Computed values

| crystal | space group | system | method | result | observed |
|---|---|---|---|---|---|
| Hg1 Li6 O4 | P4_2/nmc | - | PBEsol+U | conduction-band effective mass 0.50 m_0 | - |
| Li4 Mn5 O16 Sb3 | Cm | - | PBE+U | enthalpy of formation -2.08 eV per atom | - |
| Ba1 Mn1 Sb2 | I4/mmm | - | DFT-PBE | cell length a 4.467 Å; c 24.63 Å; theoretical density 5.890 g/cm^3; mean NN distance 3.055 Å; shortest center-to-vertex distance in the Mn coordination polyhedron 2.736 Å; first-shell Mn bond distance (max.) 2.736 Å | a = 4.53, c = 24.34 Å (diffraction) |
| C8 Nb1 Ni6 Ta6 | P6/m | - | DFT-PBE | max. atomic spin moment m_s 0.000 Bohr magnetons | - |
| Ag1 Cu3 Rh2 | Pm | - | MACE-MPA-0 (machine-learned potential) | enthalpy of formation 0.10 eV per atom | - |
| ZnWO4 | P2/c | +0.75% uniaxial strain along [100] | DFT (LDA) | calculated energy band gap 2.80 eV | - |
| ordered Zr0.5Ti0.5O2 | Pmn2_1 | +6.75% shear deformation between [100] and [010] | HSE06+D3(BJ) | calculated energy band gap 4.97 eV | unstrained Zr0.5Ti0.5O2 (alloy, Pbcn): band gap 3.65 eV (diffuse reflectance at room temperature) |
| Mo1 S2 | - | freestanding sheet, isotropic in-plane strain of -1.6% | DFT-PBEsol | mean NN distance 2.381 Å; vertical distance between the top and bottom atoms 3.155 Å; shortest center-to-vertex distance in the Mo coordination polyhedron 2.381 Å; first-shell Mo bond distance (max.) 2.381 Å | - |
| RhCo | P-6m2 | +2.4% biaxial strain in the (10-10) plane | vdW-DF | DOS within ~0.2 eV of E_F 1.131 states/eV per atom; avg. Fermi velocity v_F 3.566 10⁵ m/s; spin polarization near the Fermi level -41.51 %; max. atomic spin moment m_s 1.950 Bohr magnetons; E_strained − E_unstrained 16.52 meV/atom; average in-plane stress (tensile positive) 7.773 GPa | - |
| Al2SeS | P-6m2 | - | PET-OMAD-S+D3(BJ) (machine-learned potential) | Hill-averaged shear modulus G_H 23.04 GPa; Young's modulus (Voigt–Reuss–Hill average) 57.60 GPa; single-crystal elastic constant C11 100.6 GPa; single-crystal elastic constant C12 31.80 GPa; single-crystal elastic constant C13 13.34 GPa; single-crystal elastic constant C33 52.09 GPa | - |
| S1 Se5 Zn6 | Cm | - | HSE06@PBE | calculated energy band gap 2.39 eV | - |
| Hf1 O6 Zr2 | P-3m1 | - | rSCAN | enthalpy of formation -3.80 eV per atom | - |
| TaC | P63/mmc | - | SCAN | V/N 12.9 Å3/atom | TaC (Fm-3m): volume 11.04 Å³/atom (diffraction) |
| NiPdRh4S8 | F-43m | at 3 GPa | DFT-PBE | DOS within ~0.4 eV of E_F 0.599 states/eV per atom | - |
| SnOS | P213 | - | DFT-PBE | theoretical density 5.654 g/cm^3; mean NN distance 2.316 Å; cell length a 5.808 Å; mean Sn-site bond distance (CN = 3) 2.143 Å | SnOS (phase not stated): density 5.31 g/cm³ (experimental, not X-ray) |
| Al3 As2 P1 | Imm2 | +1% uniaxial strain parallel to [100] | GFN1-xTB (tight binding) | V/N 21.6 Å3/atom | - |